First-principles data

When the (110) surface of zinc-blende CdTe (F-43m) (4.6 Å film) is calculated with PBEsol, the surface energy is 0.23 J/m^2.
We ran PBE+D3(BJ) on an atomically thin sheet of W₃NbS₄Se₄ (R3m) (1-layer) and found that its E_f is -0.69 eV per atom.
When nitrogen at the oxygen position (N(O)) (3-fold site) in alpha-MnSO₄ (12.5% N substitution) is calculated with PBE, the net μ_spin per cell is 9 μ_B and the largest atomic spin magnetic moment is 4.087 μ_B.
We ran MS2 on CdCl2-type CoCl₂ and found that its largest atomic spin magnetic moment is 2.544 μ_B. When it is measured, the ordered moment is 3 μB (for Co, by neutron diffraction).
When GaAlIn₆P₈ (P1) is calculated with PBE+D3 (remark: doubtful: it includes the strain energy of another functional's geometry), the enthalpy of mixing ΔH_mix from the Cm end members In₃GaP₄ and In₃AlP₄ is 0.202 meV/atom.
When bismuth at the tin position (Bi(Sn)) in SnSi₂Ge₃ (P3m1) (1 out of 4) is calculated with r²SCAN, the ΔE_sub is 1.10 eV.
When the (110) face of CsCl (Pm3̄m) (film thickness 11.2 Å) is calculated with HSE06@PBE, the electron affinity χ is 0.73 eV.
When an atomically thin sheet of Sb₄Se₃S₃ (Pmn2₁) (1-layer) is calculated with SevenNet-l3i5+D3(BJ) (machine-learned potential), the energy of cleavage is 0.59 J/m^2.